Q: What does PET-MAD-S 1.6 (machine-learned potential) give for MgZn3Sb2S in P4/mmm?
A: The V/N is 23.8 A^3/atom.

Task: estimate the MACE-MPA-0 (machine-learned potential) result for FeCoNi in Amm2.
Answer: bulk modulus 177 GPa
Measurements on FeCoNi (alloy, Fm-3m) find a bulk modulus of 177 GPa (from single-crystal sound velocities).

Q: What does GW (G0W0 from PBE) give for MoWS2Se2 in P-6m2 (+1.5% biaxial strain in the (0001) plane) (remark: doubtful)?
A: The calculated electronic band gap is 1.02 eV.
When MoWS2Se2 (alloy, P63/mmc) is measured, the optical gap is 1.74 eV (nanostructure, UV-Vis absorbance).

Task: estimate the DFT (PBEsol) result for GeN8Si2Zr3 in Pm, #6.
Answer: calculated minimum direct band gap 1.648 eV

Task: estimate the GFN1-xTB (tight binding) result for C3Si in P-4m2, #115.
Answer: V/N 8.2 A^3/atom

Q: What does r2SCAN meta-GGA give for Pt in Fm-3m, #225?
A: The V/N is 15.3 A^3/atom.
As measured, it has a volume of 15.09 Å³/atom (diffraction).

Q: What does DFT (PBEsol) give for CrNbC2 in P4/mmm?
A: The density of states within about 0.2 eV of the Fermi energy is 0.639 states/eV per atom, the average Fermi velocity is 3.193 10⁵ m/s, the spin polarization near the Fermi level is 39.71 %, the arithmetic mean of the Voigt and Reuss shear moduli is 180.0 GPa, the Young's modulus (Voigt–Reuss–Hill average) is 443.6 GPa and the elastic stiffness constant C11 is 520.2 GPa.

Q: What does DFT-LDA give for Se4Ta3Te4W in P3m1, #156 (+1.5% uniaxial strain along [0001]) (remark: doubtful)?
A: The density of states within about 0.4 eV of the Fermi energy is 0.604 states/eV per atom.

Q: What does HSE03 give for Na2PrTe2F in Cmmm?
A: The magnetization M is 0.33 μ_B/atom.

Q: What does PBE+SOC give for an isolated sheet of ordered W0.5Mo0.5Se2 (+1% biaxial strain in its plane)?
A: The E_vac − E_VBM is 5.07 eV.

Q: What does DFT (PBEsol) give for Li2TaNbO6 in R3?
A: The calculated electronic band gap is 3.48 eV.

Q: What does DFT (PBEsol) give for YAlO3 in R-3c (at 4 GPa)?
A: The ΔH relative to R32 is -252.3 meV per atom.

Task: estimate the WC result for ordered In0.75Al0.25As in R3m, #160.
Answer: V/N 27.2 A^3/atom

Q: What does DFT (PBE) give for V2S5 in Cmmm?
A: The calculated electronic band gap is 0.00 eV.

Q: What does PET-OMat-S (machine-learned potential) give for Co3FeMnNi3 in P4mm, #99?
A: The V/N is 11.1 A^3/atom.

Task: estimate the PBE+SOC result for an isolated sheet of ordered GaSe0.5S0.5 (+1% biaxial strain in its plane).
Answer: E_vac − E_VBM 5.94 eV

Task: estimate the mBJ result for Al2AsGa2Sb3 in R3m, #160 (-2.25% uniaxial strain along [0001], other dimensions held).
Answer: effective mass of electrons 0.22 m₀

Q: What does DFT (PBE) give for O5Ta2 in Cmmm, #65 (+2% biaxial strain in the (100) plane, other dimensions held)?
A: The calculated electronic band gap is 2.18 eV.
As measured, unstrained O5Ta2 (phase not stated) has a band gap of 3.9 eV.

Task: estimate the HSE06@PBE result for BiKO2 in R-3m, #166.
Answer: calculated minimum direct band gap 2.838 eV

Task: estimate the DFT (PBEsol) result for InNbS4 in Cmmm, #65 (at 8 GPa).
Answer: V/N 20.3 A^3/atom

Task: estimate the SevenNet-0 (machine-learned potential) result for In5PAs4 in I-4 (+2% biaxial strain in the (001) plane) (remark: without LO-TO splitting).
Answer: ω_max(Γ) 276 cm^-1

Q: What does HSE06 hybrid DFT give for O6ScTaTi in P42nm, #102 (on the lattice of AlTiTaO6)?
A: The calculated electronic band gap is 4.12 eV.

Task: estimate the r2SCAN meta-GGA result for Nb2O5 in P2/m (-1% uniaxial strain along [010]).
Answer: harmonic mean of the directional hole effective masses 1.849 m₀, strain-induced change in total energy 1.948 meV per atom and stress along the uniaxial loading direction (positive for tension) -4.134 GPa

Q: What does r2SCAN meta-GGA give for KV8O13 in P1?
A: The largest single-site spin moment (m_max) is 1.810 Bohr magnetons.